Simulation summary

Ni3Sc2Si4 in Cmce, No. 64, (110) surface plane, spin-unpolarized
functional: r2SCAN
workfunction: 4.30 eV

ordered TiGe0.5Si0.5 in P21/m, No. 11
functional: r2SCAN
atomic volume: 15.3 Å3/atom

AlN2Ti4 in Cmcm, No. 63, (001) surface plane
functional: r2SCAN
γ_surf: 2.08 J m⁻²

ordered AlSb0.125As0.875 in F-43m, No. 216
functional: HSE06
calculated energy band gap: 1.65 eV

BBrMg2N2 in C2/c, No. 15, (001) surface plane
functional: r2SCAN
E_vac − E_VBM: 6.05 eV

AlHf4Os5 in P4/mmm, No. 123
functional: r2SCAN
atomic volume: 16.4 Å3/atom

V5Ge3B in P63/mcm, no spin
functional: r2SCAN
rigidity modulus: 131 GPa
tensile modulus: 322 GPa

AsBaOSbSr3 in I4mm, No. 107
functional: HSE06
calculated smallest direct band-gap energy Eg,dir: 1.40 eV

Ag2CdS4Si in Pc, No. 7
functional: G₀W₀@r2SCAN
smallest direct quasiparticle gap from G0W0 on top of r2SCAN: 2.78 eV
minimum direct gap minus fundamental gap from G0W0 on top of r2SCAN: 0.09 eV
experiment: Ag2CdS4Si (Pmn21): band gap 2.56 eV (powder, diffuse reflectance)

AsTe5 in P-3m1, no spin
functional: r2SCAN+rVV10
density: 6.65 g cm⁻³
cohesive energy: 2.50 eV atom⁻¹
total density of states (TDOS) at EF: 0.535 per eV per atom

Fe9O10 in P-1, No. 2, double counting: fixed, bands: pbesol, kelvin: 600
functional: PBEsol+DMFT at 600 K with a fixed double counting
relative DMFT spectral weight of the magnetic ions at the poorer gap edge (taken as 0 for no gap or a gap set by a wide band): 0.00 %

B6Ba2MgO12 in R-3, No. 148
functional: diffusion Monte Carlo on cohesion (with LDA's fixed nodes, against r2SCAN)
cohesive energy correction ΔE_coh from diffusion quantum Monte Carlo: -0.08 eV atom⁻¹